Calculated properties

crystal  space group  system  method  remark  result  experiment
CsCl-type NiAl  -  compare: mixture  DFT-PBEsol  -  volume in PBEsol 11.72 Å³ per atom; formation energy in PBEsol -0.671 eV per atom  volume = 11.96 Å³/atom (diffraction), formation enthalpy = -132.6 kJ/mol (solution calorimetry)
cubic perovskite RbNiF3  -  -  spin-polarised G0W0 from HSE06  -  margin from the conduction edge up to the lowest empty d level by G0W0 from HSE06 0.00 eV  -
Tl3Lu2Br9 (thallium lutetium bromide)  P-3m1, no. 164  -  DFT-PBE  -  density 5.49 g/cm³; energy above competing phases 43 meV/atom; cohesive energy 3.31 eV/atom  -
SrFe(SO4)2  P-1, no. 2  -  r2SCAN+U  the magnetic order is undecided  net moment 0.00 μB/atom  -